## V2ZrH3 (space group C2)
r2SCAN meta-GGA results
ΔH_f: -0.36 eV/atom

## PtSnS (space group R3)
r2SCAN+rVV10 results
maximum electron or hole effective mass over all directions: 0.98 m_0

## TaYO4 (space group Cmc2_1)
GW (G0W0@r2SCAN) results
theoretical band-gap energy: 5.65 eV
observed: TaYO4 (P2/c): band gap = 5.1 eV (powder, absorption edge and luminescence excitation)

## BeRu2 (space group I4/mmm)
r2SCAN meta-GGA results
ΔH_f: -0.19 eV/atom

## Pb2NaKO3 (space group P2_13)
r2SCAN meta-GGA results
density ρ: 6.39 g/cc
atomization energy per atom: 3.68 eV/atom

## KCsAsP2 (space group Fmmm)
r2SCAN meta-GGA results
ΔH_f: -0.56 eV/atom

## SnHfTh (space group P4/nmm)
isotropic Eliashberg theory in PBEsol results
superconducting critical temperature T_c from the isotropic Eliashberg equations: 0.0 K

## petedunnite (ZnCaSi2O6)
r2SCAN, averaged at 300 K results
mean hole effective mass m_h*: 3.58 m_0

## WCsAsO6 (space group P312)
r2SCAN meta-GGA results
density ρ: 5.39 g/cc

## GaZnSbTe (space group R3m)
an optimally tuned hybrid (PBE-based) results
short-range HFX fraction α_SR (tuned): 24.6 %
Wannier spread Ω of the orbital used for tuning: 4.26 Å²

## NiAs-type BiRh
r2SCAN meta-GGA results
rms Fermi velocity: 7.40 10⁵ m/s
ratio of the second-smallest to the smallest plasma frequency: 1.2

## Be5Ca4NaSi5 (space group P-6m2)
linear response in r2SCAN results
electron-phonon coupling constant λ (r2SCAN): 0.35

## Co2ReNb3 (space group P4/mmm)
r2SCAN meta-GGA results
net magnetization: 0.62 μB per atom

## MgTl2SiSe4 (space group Cm)
G0W0@r2SCAN results
offset of the lowest direct bandgap above the fundamental bandgap in one-shot GW before excitonic corrections: 0.00 eV

## MnLiBr3 (space group R-3)
r2SCAN+U results
highest magnetic moment on any atom: 4.56 μ_B
magnetisation μ_0M: 0.00 T
E(lowest non-FM order) − E(FM): -1 meV per magnetic atom

## BaSi3 (space group P63/mmc), wavelength: 633, thickness: 10
DFT (PBE) results
smallest principal plasma frequency ħω_p: 2.83 eV
633 nm reflectivity: 53 %
−ε_1/ε_2 at 633 nm: 0.00
L*: 78
a* (CIE 1976 L*a*b*): 3
color coordinate b*: 0.00

## TaZr2CN2 (space group R3m)
DFT (PBEsol) results
constant-volume pressure rise per kelvin at 300 K from DFT-PBEsol: 4.40 MPa/K
abs(mean α_L) (PBEsol, 300 K): 5.4 ppm/°C

## NaPb2SbTe4 (space group Cmmm)
r2SCAN, of the electrons alone results
double refraction: 0.402
index of refraction: 4.273

## delafossite AgLuO2 (space group R-3m)
r2SCAN meta-GGA results
density ρ: 8.38 g/cc
energy above the convex hull of competing phases: -4 meV atom⁻¹
atomization energy per atom: 5.69 eV/atom

## spinel Y2CdS4 (space group Fd-3m)
HSE06 hybrid DFT results
theoretical minimum direct band gap: 2.11 eV

## SbAsF6 (space group Fdd2)
PBEsol, for one domain at 0 K results
magnitude of d_33 along [001]: 4.9 pC/N

## Ni5YH (space group P3m1)
r2SCAN meta-GGA results
ΔH_f: -0.22 eV/atom

## L12 Cu3Al (space group Pm-3m)
DFT (PBEsol) results
density ρ: 7.55 g/cc
electronic density of states at the Fermi level N(E_F): 0.30 per eV per atom

## LuLa7 (space group Fm-3m)
DFT-LDA results
ΔH_f: 0.01 eV/atom

## KP8 (space group P1)
HSE06 with spin-orbit coupling results
theoretical band-gap energy: 2.22 eV

## SnPbMg2Ba (space group P4/nmm)
phonons alone in r2SCAN, at 300 K results
electron MFP at 300 K from r²SCAN: 11.9 nm

## GeSb2O6 (space group P312)
HSE06 hybrid DFT results
theoretical band-gap energy: 2.79 eV

## LuLa3 (space group I4/mmm)
r2SCAN meta-GGA results
ΔH_f: 0.04 eV/atom

## ordered Sr1.25Ca0.75Si (space group Pm)
r2SCAN, averaged at 300 K results
mean hole effective mass m_h*: 0.93 m_0

## LiAlCl4 (space group P2/c)
r2SCAN+rVV10 results
net magnetization: 0.00 μB per atom

## BiPbNa (space group P-6m2)
DFT-LDA results
ΔH_f: -0.18 eV/atom

## NbCuO3 (space group R3c)
r2SCAN+rVV10 results
density ρ: 6.18 g/cc
energy above the convex hull of competing phases: 73 meV atom⁻¹
atomization energy per atom: 6.03 eV/atom